Calculated properties

Within DFT-HSE06, perovskite samarium orthochromite is found to have a lattice constant a of 5.522 Å, a lattice constant b of 7.626 Å and a lattice constant c of 5.336 Å. As measured, it has a = 3.812 Å (perovskite, cubic or pseudocubic perovskite cell, on the paper's own axes).
Within PBE0, Sn2ZnK2Se6 in P4/ncc, tetragonal is found to have a lattice constant a of 8.388 Å and a lattice constant c of 19.731 Å. In the lab, it shows a = 8.151, c = 19.57 Å (293 K, diffraction).
Within DFT-PBE, anglesite (lead sulphate) in Pnma, orthorhombic is found to have a lattice constant a of 8.581 Å, a lattice constant b of 5.530 Å and a lattice constant c of 7.135 Å. Experimentally, PbSO4 (Pnma) has a = 8.48 Å (synchrotron powder XRD, on the paper's own axes).
Within rVV10, VAlTe2O8 in P21/c, monoclinic is found to have a lattice constant a of 7.977 Å, a lattice constant b of 4.859 Å, a lattice constant c of 17.777 Å and a cell angle β of 113.28 degrees. Experimentally, it has a = 7.935 Å (298 K, X-ray diffraction, on the paper's own axes).
Rh2Lu Laves phase was studied in vdW-DF2, where its lattice constant a equals 7.660 Å. In experiments on it, a = 7.412 Å (C15 Cu2Mg type).
Within HSE06+D3, Al4BaSe7 in Pc, monoclinic is found to have a lattice constant a of 7.554 Å, a lattice constant b of 6.431 Å, a lattice constant c of 14.479 Å and a cell angle β of 121.24 degrees.
La4Ni3O10 in Cmce was studied in DFT-PBEsol, where its lattice constant a equals 5.356 Å, its lattice constant b equals 27.456 Å and its lattice constant c equals 5.418 Å. When it is measured, a = 5.413, b = 27.96, c = 5.462 Å (diffraction, on the paper's own axes).
Within vdW-DF2, LaAuSb2 in P4/nmm is found to have a lattice constant a of 4.701 Å and a lattice constant c of 10.745 Å. As measured, LaAuSb2 (P4/nmm) has a = 4.434, c = 10.472 Å (tetragonal ZrCuSi2 type, powder XRD).
Within optB86b-vdW, demicheleite-(Cl) (bismuth sulfide chloride) is found to have a lattice constant a of 7.804 Å, a lattice constant b of 3.993 Å and a lattice constant c of 9.887 Å. Measurements on it find a = 7.751, b = 3.995, c = 9.992 Å (diffraction, on the paper's own axes).
Ag3VO4 in C2/c was studied in r2SCAN+D4, where its lattice constant a equals 9.915 Å, its lattice constant b equals 4.972 Å, its lattice constant c equals 10.193 Å and its cell angle β equals 115.33 degrees. Experimentally, it has a = 10.188, b = 4.975, c = 10.201 Å (single crystal, 153 K, single-crystal X-ray diffraction, on the paper's own axes).
RhCeAs in Pnma, orthorhombic was studied in vdW-DF-cx, where its lattice constant a equals 7.324 Å, its lattice constant b equals 4.341 Å and its lattice constant c equals 7.301 Å. When it is measured, a = 7.535, b = 4.308, c = 7.365 Å (on the paper's own axes).
rhombohedral antimony tritelluride in R-3m, rhombohedral was studied in BEEF-vdW, where its lattice constant a equals 4.365 Å and its lattice constant c equals 32.765 Å. Experimentally, it has a = 4.25, c = 29.96 Å (diffraction).
rock-salt CsF in Fm-3m was studied in BLYP, where its lattice constant a equals 6.216 Å. In experiments on it, a = 6.01 Å (rock-salt, 298 K).
Within DFT-PBEsol, Mo3Zn2O8 in P63mc, hexagonal is found to have a lattice constant a of 5.746 Å and a lattice constant c of 9.919 Å. Experimentally, it has a = 5.775, c = 9.915 Å (hexagonal).
lanthanum copper oxyselenide in P4/nmm, tetragonal was studied in vdW-DF2, where its lattice constant a equals 4.181 Å and its lattice constant c equals 9.218 Å. When it is measured, a = 4.067, c = 8.801 Å.
tantalum(III) chloride in C2/m, monoclinic was studied in revPBE+D3, where its lattice constant a equals 6.102 Å, its lattice constant b equals 9.790 Å, its lattice constant c equals 6.261 Å and its cell angle β equals 106.77 degrees.
Within revPBE+D3, barium copper sulfide fluoride in P4/nmm, tetragonal is found to have a lattice constant a of 4.053 Å and a lattice constant c of 9.029 Å. Experimentally, BaCuSF (P4/nmm) has a = 4.123, c = 9.033 Å.
Within SCAN, hexagonal close-packed technetium is found to have a lattice constant a of 2.727 Å and a lattice constant c of 4.373 Å. In the lab, it shows a = 2.74 Å (hex).
red bronze Mo3KO9 in C2/m, monoclinic was studied in AM05, where its lattice constant a equals 15.499 Å, its lattice constant b equals 7.661 Å, its lattice constant c equals 6.403 Å and its cell angle β equals 92.06 degrees.
zinc-blende ZnS in F-43m was studied in DFT-r2SCAN, where its lattice constant a equals 5.390 Å. In experiments on it, a = 5.436 Å (β (zincblende)).
ThMn12-type titanium dodecaberyllide was studied in BLYP, where its lattice constant a equals 7.335 Å and its lattice constant c equals 4.166 Å. In the lab, TiBe12 (I4/mmm) shows a = 7.35, c = 4.19 Å (powder diffraction).
defect chalcopyrite CdIn2Te4 in I-4 was studied in r2SCAN0, where its lattice constant a equals 6.346 Å and its lattice constant c equals 12.487 Å. In the lab, CdIn2Te4 (I-4) shows a = 6.2 Å.
Within revTPSS, disodium peroxide in P-62m, hexagonal is found to have a lattice constant a of 6.234 Å and a lattice constant c of 4.485 Å. Experiment gives it a = 6.22, c = 4.47 Å (hexagonal).
Within r2SCAN+D3, β-ferrous selenide in P4/nmm, tetragonal is found to have a lattice constant a of 3.912 Å and a lattice constant c of 5.510 Å. Experiment gives it a = 3.771, c = 5.523 Å (tetragonal PbO/PbFCl type, powder XRD).